DFT results

When NbAu2 (space group P6/mmm) is calculated with HSE06, corrected for spin-orbit coupling, the heat of formation is -0.2 eV/atom. When tetragonal TlGaTe2 (space group I4/mcm, No. 140) is calculated with vdW-DF3-opt2, the heat of formation is -0.3 eV/atom. We ran rev-vdW-DF2 on orthorhombic LiClO4 (space group Pnma, No. 62) and found that its heat of formation is -0.6 eV/atom. Experiment gives LiClO4 (Pnma) a formation enthalpy of -381 kJ/mol (298.15 K). We ran r2SCAN, corrected for spin-orbit coupling on 1T-SnSe2 (space group P-3m1, No. 164) and found that its heat of formation is -0.4 eV/atom. When SnSe2 (P-3m1) is measured, the formation enthalpy is -124.7 kJ/mol (298 K). We ran HSE06+D3 on cubic PrAs (space group Fm-3m, No. 225) and found that its heat of formation is -1.8 eV/atom. Measurements on it find a formation enthalpy of -73.4 kcal/mol (NaCl structure). We ran RPBE on pyrite-type RuO2 and found that its heat of formation is -0.8 eV/atom. As measured, RuO2 (tetragonal, P42/mnm) has a formation enthalpy of -305 kJ/mol (298 K). We ran r2SCAN+D4 on Gd5Si3 (space group P63/mcm) and found that its heat of formation is -0.7 eV/atom. When cubic SiI4 (space group Pa-3, No. 205) is calculated with PET-MAD (a learned potential that was trained on r2SCAN), at its own relaxed structure and not DFT's, the heat of formation is -0.4 eV/atom. When it is measured, the formation enthalpy is -189.5 kJ/mol (298 K). We ran PBE0 on tetragonal Cs2Ag2TiS4 (space group P4_2/mcm, No. 132) and found that its heat of formation is -1.2 eV/atom. When eta′-Cu6Sn5 is calculated with vdW-DF2, the heat of formation is 0.1 eV/atom. Experimentally, Cu6Sn5 (C2/c) has a formation enthalpy of -77.4 kJ/mol (η', 298 K). We ran r2SCAN, corrected for spin-orbit coupling on Pb2VO2(SeO3)2Cl (space group P21) and found that its heat of formation is -1.4 eV/atom. When orthorhombic CaAl2Si2O7(OH)2·H2O (space group Cmcm, No. 63) is calculated with RPBE, the heat of formation is -2.2 eV/atom. In experiments on CaAl2Si2O7(OH)2·H2O (Cmcm), the formation enthalpy is -1165.2 kcal/mol for CaAl2Si2O8(H2O)2 (lawsonite, 298 K). We ran r²SCAN on orthorhombic ZnSb (space group Pbca, No. 61) and found that its heat of formation is -0.1 eV/atom. Experimentally, it has a formation enthalpy of -3.6 kcal/mol, or -0.0781 eV/atom (298 K). When orthorhombic TiPd martensite is calculated with optB86b-vdW, the heat of formation is -0.6 eV/atom. We ran r²SCAN on Fe3Al2Si3O12 (space group Ia-3d) and found that its heat of formation is -2.6 eV/atom. Experimentally, it has a formation enthalpy of -5264.7 kJ/mol (almandine, 298 K). We ran LAK on BaHgSe2 (space group Pmc21) and found that its heat of formation is -1.2 eV/atom. We ran B3LYP on orthorhombic Ba3ThSe7 (space group Imm2, No. 44) and found that its heat of formation is -1.9 eV/atom. We ran PBE0 on blue gold (AuIn2) and found that its heat of formation is -0.3 eV/atom. Experiment gives it a formation enthalpy of -18 kcal/mol (298.15 K). When CuAl2-type Fe2B is calculated with PBEsol, the heat of formation is -0.4 eV/atom. Experimentally, it has a formation enthalpy of -66.89 kJ/mol (powder, 298 K). We ran PBEsol on monoclinic Bi2CdS4 (space group C2/m, No. 12) and found that its heat of formation is -0.4 eV/atom. When NaCl-type YbS is calculated with BEEF-vdW, the heat of formation is -2.1 eV/atom. In the lab, it shows a formation enthalpy of -97.9 kcal/mol (298 K). When 2-MnP4 is calculated with PBE+D3, the heat of formation is -0.5 eV/atom. When fluorite-type SrCl2 (space group Fm-3m, No. 225) is calculated with LDA, the heat of formation is -2.8 eV/atom. Measurements on it find a formation enthalpy of -828.9 kJ/mol (cubic, 298 K). We ran r2SCAN+D4 on cubic Ru2VSi (space group Fm-3m, No. 225) and found that its heat of formation is -0.7 eV/atom. We ran vdW-DF-cx on A15 Cr3Ga and found that its heat of formation is -0.1 eV/atom. As measured, it has a formation enthalpy of -47.1 kJ/mol (give or take 0.019, by high-temperature direct synthesis calorimetry). We ran r²SCAN on chalcopyrite MnGeAs2 and found that its heat of formation is -0.2 eV/atom. We ran BEEF-vdW on cubic Fe2GeO4 (space group Fd-3m, No. 227) and found that its heat of formation is -1.3 eV/atom. We ran PBE on vacancy-ordered double perovskite Cs2SnI6 and found that its heat of formation is -0.9 eV/atom. We ran revPBE+D3 on orthorhombic YTe3 (space group Cmcm, No. 63) and found that its heat of formation is -1.0 eV/atom. When cubic BaZrO3 (space group Pm-3m) is calculated with HSE06, the heat of formation is -3.4 eV/atom. When BaZrO3 (Pm-3m) is measured, the formation enthalpy is -1780 kJ/mol (298 K, Barin's thermochemical tables). When hexagonal La3CuGeSe7 (space group P6_3, No. 173) is calculated with PBE, the heat of formation is -1.4 eV/atom. We ran PET-OMat (a learned potential that was trained on PBE), at its own relaxed structure and not DFT's on B2 ZrRu (space group Pm-3m, No. 221) and found that its heat of formation is -0.7 eV/atom. Experimentally, it has a formation enthalpy of -137 kJ/mol (calorimetry).